Calculated properties

| formula | space group | case | method | remark | result | lab value |
|---|---|---|---|---|---|---|
| Zn4Si2O7(OH)2·H2O | Imm2 | - | HSE06+D3 | - | volume 11.4 Å3/atom | volume 11.46 Å³/atom (70 K, diffraction) |
| Bi12TiO20 | I23 | - | rev-vdW-DF2 | - | calculated band-gap energy 2.29 eV | band gap 3.1 eV (sillenite, single crystal) |
| Li₂GeO₃ (lithium metagermanate) | No. 36 | - | B3LYP | the highest polar mode's | zone-centre transverse optical phonon frequency 797 cm⁻¹ | - |
| defect chalcopyrite CdGa2S4 | I-4 | - | HSE06+D3 | - | a-axis lattice constant 5.505 Å; length of lattice vector c 10.085 Å | a = 5.577, c = 10.08 Å (thiogallate) |
| KB3O5 | P21/c | - | optB88-vdW | - | a-axis lattice constant 9.251 Å; lattice parameter b 6.664 Å; length of lattice vector c 21.077 Å; lattice angle β 94.81 ° | - |
| rutile-type nickel fluoride | - | - | r²SCAN0 | in its own antiferromagnetic order | magnetic moment per atom 0.00 μB/atom | - |
| orthorhombic cadmium stannate | - | - | vdW-DF3-opt2 | - | calculated band-gap energy 0.47 eV | - |
| KVO₃ (potassium metavanadate) | No. 57 | - | r²SCAN+rVV10 | - | low-frequency dielectric constant 10.6 | static permittivity 9.5 (single crystal, along Z) |
| Ba₂GdInSe₅ | No. 36 | - | BEEF-vdW | in its own antiferromagnetic order | magnetic moment per atom 0.00 μB/atom | - |
| B₃Cd₄O₁₀Y | No. 8 | - | GGA-PBEsol | - | a-axis lattice constant 7.894 Å; lattice parameter b 15.667 Å; length of lattice vector c 3.482 Å; lattice angle β 99.89 ° | - |
| hawleyite (cadmium sulfide) | - | - | LAK | - | longitudinal sound speed cl 4.28 km/s; transverse sound velocity vt 2.03 km/s; T_Debye 225 K | CdS (P63mc): transverse speed of sound 1.79 km/s; CdS (hexagonal, P63mc): Debye temperature 215 K; CdS (wurtzite, P63mc): longitudinal speed of sound 4.24 km/s |
| scheelite-type calcium molybdate | No. 88 | on the r2SCAN structure | DD-r²SCANH with spin-orbit coupling | - | calculated direct band gap 6.08 eV | band gap 4.76 eV (single crystal, optical absorption edge) |
| orthorhombic SiSe2 | Ibam | - | vdW-DF3-opt2 | - | a-axis lattice constant 5.976 Å; lattice parameter b 9.293 Å; length of lattice vector c 5.888 Å | a = 6.003 Å (quoted from Pearson's Handbook, on the paper's own axes) |
| O₂₁Se₆Sr₄V₂ | No. 43 | - | GGA-PBE | - | a-axis lattice constant 12.248 Å; lattice parameter b 26.130 Å; length of lattice vector c 13.287 Å | a = 12.158, b = 25.161 Å (single crystal, 296 K, single-crystal X-ray diffraction, on the paper's own axes) |
| green phase Y211 | - | - | r²SCAN+U | - | calculated band-gap energy 2.16 eV | - |
| rock-salt potassium iodide | - | - | MS2 | - | zone-centre transverse optical phonon frequency 98.6 cm⁻¹ | zone-centre TO phonon 98 cm⁻¹ (infrared absorption) |
| CdNa₂S₄Sn | No. 5 | - | HSEsol | - | calculated direct band gap 3.00 eV | - |
| sillenite-type bismuth silicon oxide | - | - | PBEsol, Reuss's bound at 300 K, on the crystal relaxed again in that | - | B0 58 GPa | bulk modulus 63 GPa (powder, synchrotron X-ray diffraction under pressure) |
| BiClCu₃O₈Se₂ | No. 59 | - | r²SCANh | - | volume 14.8 Å3/atom | volume 14.73 Å³/atom (diffraction) |
| α-CdSO4 | Pmn21 | - | revTPSS | - | ΔEf -1.32 eV atom⁻¹ | formation enthalpy -926.17 kJ/mol (298 K) |
| Heusler Pd2ZrAl | Fm-3m | - | LAK | - | volume 17.3 Å3/atom | - |
| spinel CdIn2O4 | Fd-3m | - | HSE06 | - | calculated direct band gap 2.62 eV | - |
| O₁₈Pb₂Se₅V₃ | No. 62 | - | r²SCAN0 | - | a-axis lattice constant 16.986 Å; lattice parameter b 10.686 Å; length of lattice vector c 9.015 Å | a = 17.013, b = 10.71, c = 9.059 Å (293 K, diffraction, on the paper's own axes) |
| scheelite strontium tungstate | No. 88 | - | LDA | - | electronic dielectric constant 3.76 | - |